Simulation summary

Within DFT-LDA, MgYZnGe₂ (P3m1, trigonal) is found to have a calculated E_gap of 0.0 eV.
CsLiSe (P-6m2, hexagonal) was studied in PBEsol+D3 (remark: doubtful), where its m_h* (harmonic average over directions) equals 1.103 m_e.
MgMo₂O₄ (Fd-3m, cubic) was studied in r²SCAN, where its atomic volume equals 11 Å3/atom.
Within DFT-LDA, cubic CaSnO₃ is found to have a calculated E_gap of 2.0 eV. In experiments on CaSnO3 (Pnma), the optical gap is 4.44 eV (at an unstated temperature).
SrLaAsS (R3m) (+5.4% shear strain between [11-20] and [0001]) was studied in HSE, where its calculated E_gap equals 1.3 eV.
Within optB86b-vdW, SrCaPbSnO6 (Pc) (remark: doubtful: it includes the strain energy of another functional's geometry) is found to have a formation energy from the elements of -2.2 eV per atom.
Within GGA-PBEsol, Nb₄AuSiC₂ (P-6m2, hexagonal) is found to have a lowest optical phonon frequency at Γ (imaginary shown as negative) of 81.62 cm-1, a phonon-induced electrical resistivity parallel to the basal plane at 300 K of 41.96 micro-ohm cm, a phonon-limited resistivity along the c axis at 300 K of 84.10 micro-ohm cm, a λ_ep of 0.662 and an electron mean free path at 300 K of 3.189 nm.
Within rVV10, Pd2PtSn (P4/mmm) (-1.5% biaxial strain in the (001) plane) (remark: without LO-TO splitting) is found to have a maximum zone-center phonon frequency (no LO-TO splitting) of 196 cm-1.
Within r²SCAN, GaAlBAs3 (Imm2) (remark: doubtful) is found to have a conduction-band effective mass of 0.18 m_e.
Ge9C (R3m) (+0.8% uniaxial strain along [0001]) was studied in PET-OMAD-S (machine-learned potential), where its lowest optical phonon frequency at Γ (imaginary shown as negative) equals 43.63 cm-1.
Within HSE, CaB₂SnO₆ (R-3c, rhombohedral) (remark: without LO-TO splitting) is found to have a maximum zone-center phonon frequency (no LO-TO splitting) of 1274 cm-1.
HfPd₂Al (P4/mmm, tetragonal) was studied in PET-OMAD-S (machine-learned potential), where its formation energy from the elements equals -0.8 eV per atom.
Within GGA-PBEsol, Mg₇S₂Se₃Te₂ (R3m, rhombohedral) (+2% biaxial strain parallel to (0001)) is found to have an atomic volume of 28 Å3/atom.
Within r2SCAN+D3(BJ), CaO is found to have an atomic volume of 14 Å3/atom. Experimentally, it has a volume of 13.91 Å³/atom (diffraction).
PdAl2 (Fm-3m) was studied in optPBE-vdW, where its lowest optical phonon frequency at Γ (imaginary shown as negative) equals 228.3 cm-1.
Within optB88-vdW, TiIrRhIn (I-4m2, tetragonal) is found to have a formation energy from the elements of -0.6 eV per atom.